DFT results

| formula | space group | case | theory | result | measured |
|---|---|---|---|---|---|
| Pd$_{2}$TlY$_{5}$ | I4/mcm, #140 | - | r²SCAN | D$_{calc}$ 6.86 g/cm³; energy above the lowest-energy combination of other phases 7 meV/atom; atomization energy per atom 4.48 eV atom⁻¹; DOS at the Fermi level 0.98 per eV per atom | - |
| CuSc$_{2}$Se$_{4}$Tl | R3m, #160 | - | r²SCAN | D$_{calc}$ 5.89 g/cm³; energy above the lowest-energy combination of other phases 12 meV/atom; atomization energy per atom 4.38 eV atom⁻¹ | - |
| Rb3Li5GeO6 | Cccm | - | HSE | theoretical min. direct gap 4.38 eV | - |
| Al$_{2}$PS$_{2}$Tl | P-4m2, #115 | (001) facet | r²SCAN+rVV10 | ionisation potential from a semi-local functional 4.27 eV; semi-local DFT electron affinity (EA) 2.37 eV | - |
| LuRu | Pm-3m | - | r²SCAN+rVV10 | E$_{f}$ -0.5 eV atom⁻¹ | - |
| Si$_{3}$V$_{5}$ | P6$_{3}$/mcm, #193 | point defect He$_{i}$ | r²SCAN | interstitial helium binding energy -2.98 eV; partial atomic volume of a single added He atom 9.6 Å3; net spin moment change of the simulation cell after inserting one helium atom 3.46 μB | - |
| CdI2-type NiTe$_{2}$ | - | - | r²SCAN+rVV10 | V/N 23 A^3/atom | volume 22.94 Å³/atom (diffraction) |
| Cs$_{2}$S$_{3}$Sn$_{2}$ | I2$_{1}$3, #199 | - | r²SCAN+rVV10 | V/N 39 A^3/atom | - |